intermetallic WGa<sub>9</sub> [C2/m] by r²SCAN -> volume per atom 19 Å3/atom
potassium hexafluorosilicate [Fm-3m] by r2SCAN+rVV10 -> volume per atom 14 Å3/atom; vs experimental value: volume 14.47 Å³/atom (diffraction)
RhZn3Sb3 [Cmcm] by r2SCAN+rVV10 -> volume per atom 21 Å3/atom
protactinium vanadium nitride (PaVN<sub>3</sub>) [Pnma] by r²SCAN -> volume per atom 11 Å3/atom
CFe<sub>2</sub>SiY [Cmcm] by r²SCAN -> volume per atom 14 Å3/atom
intermetallic Co<sub>5</sub>Ga<sub>4</sub> [I4/mmm] by r²SCAN -> volume per atom 12 Å3/atom
CaFN [C2/m] by r²SCAN -> volume per atom 13 Å3/atom
AcBiOS<sub>2</sub> [P4/nmm] by vdW-DF3-opt2 -> volume per atom 24 Å3/atom
SrZr2O5 [P21/c] by r²SCAN -> volume per atom 12 Å3/atom
Co4Ni4Zn [I4/mmm] by r²SCAN -> volume per atom 11 Å3/atom
F<sub>7</sub>IrTe [C2] by r2SCAN+rVV10 -> volume per atom 15 Å3/atom
Ba<sub>4</sub>F<sub>6</sub>Li<sub>2</sub>O<sub>6</sub>TcTi [I4/mmm] by r2SCAN+rVV10 -> volume per atom 13 Å3/atom
LaBiSbO6 [P21/c] by r2SCAN+rVV10 -> volume per atom 14 Å3/atom
BBe<sub>7</sub>P<sub>3</sub> [P222<sub>1</sub>] by r²SCAN -> volume per atom 11 Å3/atom
palladium silicide (Pd<sub>3</sub>Si) [P4<sub>2</sub>/n] by r²SCAN -> volume per atom 14 Å3/atom
titanium manganese ruthenium phosphide (TiMn<sub>3</sub>RuP<sub>4</sub>) [C2/m] by r2SCAN+rVV10 -> volume per atom 14 Å3/atom
CaMnBi2 [P4/nmm] by r²SCAN -> volume per atom 28 Å3/atom; vs experimental value: volume 28.05 Å³/atom (diffraction)
mercury manganese sulfide (HgMnS<sub>2</sub>) [I-42d] by r²SCAN -> volume per atom 24 Å3/atom
strontium nickel beryllium silicide (SrNi<sub>4</sub>BeSi<sub>3</sub>) [Cmcm] by r²SCAN -> volume per atom 14 Å3/atom
thortveitite (scandium disilicate) [C2/m] by r²SCAN -> volume per atom 12 Å3/atom; vs experimental value: volume 11.47 Å³/atom (diffraction)
GdInO2 [C2/m] by r²SCAN -> volume per atom 16 Å3/atom
BBe<sub>3</sub>LiO<sub>5</sub> [Pmn2<sub>1</sub>] by r²SCAN -> volume per atom 7 Å3/atom
copper cobalt oxide (Cu<sub>5</sub>Co<sub>13</sub>O<sub>24</sub>) [Cm] by r2SCAN+U -> volume per atom 9 Å3/atom
titanium indium carbide (TiIn<sub>2</sub>C) [Pmmn] by r²SCAN -> volume per atom 18 Å3/atom